First-principles data

With DFT-HSE06, we obtain for RbBrF2 (P6_3/mmc) ([0001], [1-100] shear strain component = +2.25%) a calculated minimum direct band gap of 4.628 eV.
Calculations on Rb4HCl2Br (P2/m) ([100] axis strained uniaxially by -0.5%) with DFT-PBEsol yield an energy difference ΔE with respect to the unstrained lattice of 0.042 meV atom⁻¹ and a uniaxial tensile stress (negative in compression) of -0.077 GPa.
Calculations on TiCoBi (F-43m) with DFT-PBEsol yield a directionally averaged hole effective mass (harmonic mean) of 0.667 m_0, a Voigt–Reuss–Hill shear modulus of 59.85 GPa, a Young's modulus E in the Hill approximation of 156.9 GPa, a C11 of 247.2 GPa and a C12 of 83.28 GPa.
With DFT-PBEsol, we obtain for RbCdP (P4/nmm) (remark: doubtful) a static dielectric constant ε_0 of 17.2.
With HSEsol, we obtain for RhPt5 (C2/m) a volume of 14.5 A^3/atom.
With DFT-HSE06, we obtain for K2CdSiSe4 (I-4) a calculated minimum direct band gap of 2.999 eV.
Calculations on GaAlBSb3 (Imm2) with MACE-MPA-0 (machine-learned potential) yield a bulk elastic modulus of 61 GPa.
Calculations on Cs3Rb3Cl2Br4 (C2) with DFT-PBEsol yield an aggregate shear-wave velocity V_S of 1.369 km/s and a θ_D from elastic constants of 131.5 K.
Calculations on Ti3GaAl2 (Cmmm) with PET-OMAD-S (machine-learned potential) yield a Voigt–Reuss–Hill shear modulus of 62.72 GPa, a Young's modulus E in the Hill approximation of 158.4 GPa, a Poisson's ratio from the Hill-averaged bulk and shear moduli of 0.263, a longitudinal acoustic velocity (polycrystalline average) of 6.397 km/s, an aggregate shear-wave velocity V_S of 3.627 km/s and a θ_D from elastic constants of 481.4 K.
Calculations on Na2YScSe3S (Pm) with DFT-HSE06 yield an electron effective mass of 0.58 m_0.
Calculations on HfGeO4 (Cmmm) ((001) biaxial strain, ε = +1%) with vdW-DF-cx yield a calculated bandgap energy of 1.59 eV.
With PET-MAD-S 1.6 (machine-learned potential), we obtain for WPd2 (Immm) ((001) biaxial strain, ε = +2%) a volume of 15.3 A^3/atom.
With DFT-r2SCAN, we obtain for Ga2AlAs3 (Cmc2_1) a theoretical density of 4.748 g/cm3, an average nearest-neighbor distance ⟨d_NN⟩ of 2.451 Å, an a-axis lattice constant of 4.000 Å, a cell parameter along the b axis of 20.76 Å, a lattice constant c of 6.589 Å and an average distance from As to its 4 nearest neighbors of 2.456 Å.
With DFT-r2SCAN, we obtain for Ru3Al2Si (P4/mmm) a theoretical density of 8.268 g/cm3, an average nearest-neighbor distance ⟨d_NN⟩ of 2.533 Å, an a-axis lattice constant of 2.949 Å, a lattice constant c of 8.897 Å and a mean distance between the Ru site and its first-shell neighbors of 2.686 Å.
With DFT-r2SCAN, we obtain for MnGaAl (P4_2/mmc) (remark: doubtful) a bulk elastic modulus of 95 GPa.
With DFT-r2SCAN, we obtain for CaTiPt2Ga (I-4m2) an average DOS within approximately ±0.2 eV of the Fermi level of 0.834 states/eV per atom.
With MACE-MPA-0 (machine-learned potential), we obtain for BaNiIn (P6_3/mmc) a lowest optical-branch frequency at the BZ center (negative for an imaginary mode) of 44.78 cm⁻¹.
With DFT (LDA), we obtain for ScZn2BiO6 (R3) (remark: doubtful: it includes the strain energy of another functional's geometry) an E_form of -2.07 eV atom⁻¹.
With OFR2, we obtain for hexagonal CoNiP (P-62m) (remark: doubtful: it includes the strain energy of another functional's geometry) an E_form of -0.48 eV atom⁻¹.
With DFT-HSE06, we obtain for In3GaAs4 (P-43m) (on the lattice of In3GaSb4) a calculated bandgap energy of 0.00 eV. Measurements on unstrained In0.75Ga0.25As (alloy, F-43m) find a band gap of 0.57 eV (12 K, band-to-band photoluminescence peak).
With DFT-PBEsol, we obtain for RuIr2 (I4/mmm) an average DOS within approximately ±0.2 eV of the Fermi level of 0.824 states/eV per atom, an average v_F of 6.552 10⁵ m/s, a free-carrier plasma energy averaged over all directions of 9.191 eV, an in-plane Drude plasma frequency of 9.630 eV, a Drude ħω_p (c-axis component) of 8.244 eV and a ρ × λ (directional average) of 4.561 10⁻¹⁶ Ω m².
With SevenNet-0 (machine-learned potential), we obtain for Lu2IrNi3 (R-3m) a lowest optical-branch frequency at the BZ center (negative for an imaginary mode) of 54.23 cm⁻¹.
With WC, we obtain for Si2Te5 (C2/m) a calculated bandgap energy of 0.00 eV.
With MACE-MPA-0 (machine-learned potential), we obtain for TiPdAl (P-62m) a bulk elastic modulus of 129 GPa.